Computed values

Crystal & Space group & System & experiment & Method & Remark & Ionization potential [eV] \\
\hline
ordered Ge$_{0.5}$Si$_{0.5}$O$_2$ & P-42$_1$m & (100)-oriented surface, 4.3 Å film & - & DFT (PBEsol) & - & 8.7 \\
Ga2TeSe & R3m & sheet, 4 layers & - & HSE06@PBE & doubtful & 4.6 \\
B3 beryllium sulfide & - & (110)-oriented surface, 15.5 Å film & - & DFT (r2SCAN) & - & 6.7 \\
cubic BAs & F-43m & (110) surface, 21.9 Å film & - & DFT (PBEsol) & - & 5.1 \\
germanium diselenide & P-3m1 & 2D sheet, 1 layer & - & RPBE+D3 & - & 5.2 \\
ilmenite-type magnesium metagermanate & - & (11-20)-oriented surface, 4.9 Å film & - & DFT (PBE) & - & 6.8 \\
rock-salt NaCl & Fm-3m & (110) surface, 4.0 Å film & NaCl (Fm-3m): ionisation energy = 8.54 eV (photoelectric threshold) & HSE06@PBE & - & 7.5 \\
magnesium oxide & F-43m & (110)-oriented surface, 4.9 Å film & MgO (Fm-3m): ionisation energy = 6.7 eV (MIES) & DFT (PBE) & - & 5.2 \\
TiPdSi2 & Pmc21 & (010) surface, 4.8 Å film & - & optB88-vdW & - & 4.8 \\
SnBiSbTe4 & R3m & sheet, 1 layer & - & DFT-LDA & doubtful & 5.2 \\
monoclinic LaTaO4 & P21/c & (001) surface, 7.6 Å film & - & DFT (PBEsol) & - & 5.7 \\
GaAl$_4$P$_3$As$_2$ & Imm2 & (100)-oriented surface, 5.9 Å film & - & DFT (PBE) & - & 5.5 \\
TiSiC$_2$ & P3m1 & (11-20)-oriented surface, 9.7 Å film & - & DFT (PBE) & - & 4.2 \\
wurtzite zinc telluride & - & (11-20)-oriented surface, 6.4 Å film & ZnTe (phase not stated): ionisation energy = 5.76 eV (photothreshold) & HSE06@PBE & - & 5.9 \\
Pt$_3$SeS$_5$ & - & 2D sheet & - & DFT (r2SCAN) & doubtful & 6.6 \\
zinc-blende InP & F-43m & (110) surface, 8.4 Å film & ionisation energy = 5.85 eV ((110) face, photoemission) & HSE06@PBE & - & 5.6 \\